Calculated properties

r2SCAN gives an interstitial H atom in PrRu₃B₂ (space group P6/mmm) (remark: 4f moments left out) a binding energy of a single interstitial H atom of 0.05 eV, a ΔV_rel(H_i) of 3.1 Å^3 and a net spin moment change of the simulation cell after inserting one hydrogen atom of 0.00 μ_B. r2SCAN predicts that Na₂GeTeO₆ (space group P2₁/c) has a cell volume per atom of 10.3 A^3/atom. When Na2GeTeO6 (P-31c) is measured, the volume is 11.96 Å³/atom (diffraction). G0W0@r2SCAN gives LiAlO2 (space group P63mc) a smallest direct energy gap from single-shot GW with r²SCAN orbitals and eigenvalues of 10.10 eV and an energy of the minimum direct gap above Eg in r²SCAN-based G₀W₀ of 0.00 eV. r2SCAN predicts that a (01-18)-oriented NaTi₃P₄ surface (space group R-3m) has a workfunction of 4.42 eV. r2SCAN+rVV10 gives a (001)-oriented Zr₂Bi surface (space group I4/mmm) (another termination) an E_surf of 1.46 J/m^2. r2SCAN predicts that La₂Co₈B₈H (space group P-1) (spin polarisation off) has a heat of formation of -0.31 eV per atom. Our DFT code (r2SCAN) predicts that zinc-doped AlAs containing 40 mol% AlSb, with a dopant concentration of 10^18 cm⁻³, after growth in 10^−3 bar of hydrogen at 520 °C and anion share 0.5 followed by annealing at 350 °C has a log10 of the free hole concentration p in cm⁻³ of 17.79, an acceptor ionization energy of 0.0637 eV and a dopant supersaturation of -0.406 eV. derived from our DFT code (HSE06), and from the study of self-trapping (r2SCAN, with the carrier's self-interaction removed) gives lead(II) molybdate (space group P2₁3) a calculated band gap Eg less the depth of the STH state of 3.17 eV. r2SCAN+rVV10 gives Yb₂MgSi₂ (space group P4/mbm) a calculated VBM–CBM gap of 0.00 eV. rev-vdW-DF2 gives MgGeBr4 (space group R-3m) a cell volume per atom of 28.1 A^3/atom. r2SCAN predicts that Pt₅InAs (space group P4/mmm) has a cell volume per atom of 16.4 A^3/atom. G0W0@r2SCAN gives Ca₂OsH₆ (space group Fm-3m) (start: r²SCAN) a smallest direct energy gap from single-shot GW with r²SCAN orbitals and eigenvalues of 4.50 eV and an energy of the minimum direct gap above Eg in r²SCAN-based G₀W₀ of 0.02 eV. r2SCAN predicts that YNiSi₂ (space group Cmcm) has a net spin moment of 0.00 μB/atom. VASP (PBEsol with hybrid band edges) gives SnS, doped with 10^19.7 cm⁻³ Tl, grown at 700 °C with anion share 0.9 a log10 of the free hole concentration p in cm⁻³ of 19.90, a log₁₀ of the charge carried by compensating defects in e per cm³ of 15.26, a log₁₀ of the solute saturation concentration in cm⁻³ of 20.65 and a dopant supersaturation of -0.422 eV. r2SCAN+rVV10 predicts that Li2PtGa (space group F-43m) has a volumetric mass density of 8.61 g/cm3, an energy relative to the most stable decomposition products of -47 meV/atom, a cohesive energy of 3.76 eV per atom and a DOS at the Fermi level of 0.32 per eV per atom. PBE predicts that Li2BN2 (space group I4/mmm) has a net spin moment of 0.20 μB/atom. Our DFT code (PBEsol) gives SiC: 4H-SiC with 3 H added and 1 Si removed, in charge state +1, structure d26e47 a ΔE vs. initial structure of -9.32 eV. r2SCAN predicts that Mg₂Hf₅Sn₃B₆ (space group R3m) has a calculated VBM–CBM gap of 0.00 eV. r2SCAN predicts that Hf2PdAg2 (space group I4/mmm) has a cell volume per atom of 18.3 A^3/atom. r2SCAN gives Zr₄AuN₂ (space group I4/mmm) a volumetric mass density of 8.76 g/cm3, an energy relative to the most stable decomposition products of 73 meV/atom, a cohesive energy of 6.41 eV per atom and a DOS at the Fermi level of 0.51 per eV per atom. HSE06 gives Na₃LuBr₆ (space group C2) a calculated smallest direct gap of 5.84 eV. DD-r2SCANH with spin-orbit coupling gives cesium hexafluoroantimonate (space group R-3) a calculated VBM–CBM gap of 11.75 eV. r2SCAN gives a (0001)-oriented YZr₂W₃Re₃ surface (space group P-3m1) an E_surf of 2.34 J/m^2. r2SCAN predicts that a (110)-oriented La₃PbB surface (space group Pm-3m) (remark: perhaps lowered by a distortion) has an E_surf of 0.78 J/m^2. r2SCAN gives Sm₂Hf₂O₇ (space group Fd-3m) a bulk elastic modulus of 184 GPa. r2SCAN+rVV10 gives Ba₃ScPo₂Se₃ (space group P6₃/mcm) a volumetric mass density of 6.28 g/cm3, an energy relative to the most stable decomposition products of 5 meV/atom, a cohesive energy of 4.64 eV per atom and a DOS at the Fermi level of 0.16 per eV per atom. r2SCAN gives Hf₂ON₂ (space group Ibca) a volumetric mass density of 10.51 g/cm3, an energy relative to the most stable decomposition products of 10 meV/atom and a cohesive energy of 7.49 eV per atom. r2SCAN predicts that Ti₅N₄ (space group I4/mmm) has a heat of formation of -1.77 eV per atom. r2SCAN gives ordered Cs₀.₅Li₀.₅YO₂ (space group P2/m) a cell volume per atom of 15.8 A^3/atom. HSE06 gives Rb2PdF4 (space group C2/m) a calculated VBM–CBM gap of 4.44 eV. TASK gives MgF2 (space group Pbcn) a calculated direct–fundamental bandgap difference (TASK) of 0.00 eV. r2SCAN gives normal spinel magnesium aluminum oxide a modulus of rigidity of 107 GPa and a Young's modulus E of 272 GPa. Experimentally, it has a shear modulus of 108.2 GPa (300 K) and a Young's modulus of 273 GPa (ceramic).